DFT results

compound  space group  system  method  result  measured
hexagonal Sr(OH)Cl  P6_3mc  -  r²SCAN+rVV10, harmonic  lowest optical phonon at Γ (negative if imaginary) by r2SCAN 50 cm⁻¹; highest phonon at Γ without the LO shift by r2SCAN 3760 cm⁻¹; lowest phonon among the waves that double the cell (negative if imaginary) by r2SCAN 34 cm⁻¹; most imaginary phonon (negative, or 0 if there is none) by r2SCAN 0 cm⁻¹; top of the phonon spectrum by r2SCAN 3760 cm⁻¹; mean phonon frequency by r2SCAN 557 cm⁻¹  -
cubic Mo7Tc  Im-3m  -  r²SCAN with the coupling to phonons  Sommerfeld coefficient γ in r2SCAN 28.34 mJ/(mol K²)  -
rhombohedral CdMn2SnO6  R3  -  r2SCAN meta-GGA  lowest optical vibration at Γ 120 cm⁻¹  -
rhombohedral Bi2TeS2  R-3m  temperature: 600, bands: hse06, carriers: electrons, doping: 19  strained cells' stresses (r²SCAN+rVV10)  longitudinal modulus, as AMSET was given it 60 GPa  -
tetragonal CuGa2AsSe2  I-4m2  -  r²SCAN+rVV10  formation energy -0.51 eV/atom  -
BaZnOS  Cmcm  -  r2SCAN meta-GGA  shear modulus 39 GPa; Young's modulus 99 GPa  -
tetragonal Pt5ZnAs  P4/mmm  -  r2SCAN meta-GGA  formation energy -0.36 eV/atom  -
orthorhombic LaPd6Cu6  Immm  -  r2SCAN meta-GGA  formation energy -0.34 eV/atom  -
NpRh4Zn3  P4/mmm  -  r2SCAN meta-GGA  formation energy -0.56 eV/atom  -
trigonal InGeTe3  P-31m  -  Boltzmann equation in r²SCAN+rVV10  share of the lattice thermal conductivity that is tunnelling between modes at 300 K by the Boltzmann equation in r2SCAN 5.89 %; ratio of the best direction's lattice thermal conductivity to the worst's at 300 K by the Boltzmann equation in r2SCAN 2.96; lattice thermal conductivity in its worst direction at 300 K by the Boltzmann equation in r2SCAN 0.76 W/(m K); mean width of the phonons, as a share of their frequency, at 300 K by the Boltzmann equation in r2SCAN 2.74 %; mean lattice thermal conductivity in r2SCAN with dispersion forces at 300 K 1.75 W/(m K)  InGeTe3 (R-3): thermal conductivity = 0.78 W/(m K) (polycrystal, 295 K, laser flash with Dulong-Petit heat capacity)
C3O6N8  P21212  -  HSE06 hybrid DFT  computed band gap 3.85 eV  -
L21 Ru2FeSi  -  (211) surface  DFT (PBEsol)  work function 4.52 eV  -
hexagonal NaNbSe2  P6_3/mmc  -  r²SCAN+rVV10  shear modulus 47 GPa; Young's modulus 115 GPa  -
hexagonal Ca3SbN  P6_3/mmc  (10-10) surface  r²SCAN+rVV10  ionization energy 3.69 eV  -
delafossite CuCoO2  R-3m  -  Boltzmann equation in r²SCAN  share of the lattice thermal conductivity that is tunnelling between modes at 300 K by the Boltzmann equation in r2SCAN 0.09 %; ratio of the best direction's lattice thermal conductivity to the worst's at 300 K by the Boltzmann equation in r2SCAN 1.02; lattice thermal conductivity in r2SCAN at 300 K in the worst direction 108 W/(m K); mean width of the phonons, as a share of their frequency, at 300 K by the Boltzmann equation in r2SCAN 1.25 %; mean lattice thermal conductivity at 300 K by the Boltzmann equation in r2SCAN 108.68 W/(m K)  -
orthorhombic HfMoTc  Cmcm  -  r²SCAN+rVV10  ratio of the second-greatest to the greatest of the three principal plasma energies 0.88; share of sunlight that a flat surface absorbs 41 %; transmittance of daylight through a film 10 nm thick 12 %; plasmonic quality −ε1/ε2 at 633 nm 0.00; reflectance at 633 nm 56 %; contrast of the reflectance between polarisations at 633 nm 3 points  -